DFT results

compound; symmetry; system; functional; remark; result; experimental value
CoFePt2(010) slab; Cm; 4.0 Å film; DFT-PBEsol; -; "mean distance to the nearest neighbour 2.431 Å; distance between the film's outermost nuclei 2.659 Å; shortest distance between two atoms 2.235 Å"; -
dibarium nitride(10-11) slab; R-3m; 13.4 Å film; DFT-r2SCAN; -; computed band gap 0.00 eV; bulk Ba2N (R-3m): band gap = 0 eV (metallic, no gap)
Ge2MoSi2W; P4/mmm; neutral missing molybdenum atom, 24-atom cell; DFT (LDA); -; density of states within about 0.4 eV of the Fermi level 0.250 states/eV per atom; -
Co5Ti3; Cmmm; tungsten dopant on a titanium site (10-fold site), 1 in 12; DFT-PBEsol; -; substitution energy 0.97 eV; -
AsCu3Se4; P-43m; phosphorus dopant on a selenium site, 6.25% P; r²SCAN+D4; -; density of states within about 0.4 eV of the Fermi level 0.433 states/eV per atom; -
GaSe; P-6m2; Pt substituting for Se (site 2 of 2), 6.25% Pt; rVV10; -; "computed widest gap near the Fermi level 0.665 eV; computed gap between filled and empty levels 0.665 eV"; undoped GaSe (P-6m2): band gap = 2.0 eV (300 K)
NpN; Fm-3m; -; DFT (LDA); -; volume 13.5 Å³ per atom; -
Cu2GeO3(010) slab; Cc; 10.6 Å film; HISS; -; electron affinity 4.79 eV; -
Cs2SbOF5; I4mm; -; DFT-HSE06; -; "computed widest gap near the Fermi level 5.169 eV; computed gap between filled and empty levels 5.169 eV"; -
Mn4Nb5Ru; P4/mmm; -; DFT-PBEsol; -; "lattice constant a 3.047 Å; lattice constant c 15.29 Å; density 9.187 g/cm³; mean distance to the nearest neighbour 2.626 Å; shortest distance between two atoms 2.604 Å"; -
Ga2InTe3; -; neutral gallium-on-tellurium antisite defect (site 6 of 6) in a sheet, 36-atom cell; HSE03; doubtful; "computed widest gap near the Fermi level 0.342 eV; computed gap between filled and empty levels 0.342 eV; net spin moment of the cell 1 μB"; -
Ca5Ga2Mg; Fmmm; cadmium dopant on a calcium site (14-fold site), 1 in 20; r²SCAN+SOC; doubtful: it includes the strain energy of another functional's geometry; substitution energy 0.07 eV; -
Pd4Ag2Hg; Immm; -; DFT-r2SCAN; -; "density 12.27 g/cm³; mean distance to the nearest neighbour 2.805 Å; lattice constant a 2.948 Å; lattice constant b 3.811 Å; lattice constant c 20.28 Å; mean distance from Ag to its 12 nearest neighbours 2.845 Å"; -
stannite-type Cu2GeTe4Zn; -; tin dopant on a copper site, 1 in 8; DFT-PBEsol; -; computed gap between filled and empty levels 0.000 eV; -
Mo12Ir2PtAl; Pmm2; -; HSE03; -; density of states within about 0.4 eV of the Fermi level 0.756 states/eV per atom; -
CdHgSTe; P3m1; neutral missing mercury atom (site 1 of 3), 36-atom cell; OFR2; doubtful: the moment doesn't fit the electron count, so bands are partly filled on this k-mesh; "net spin moment of the cell 0.552 μB; largest spin moment on one atom 0.044 μB"; -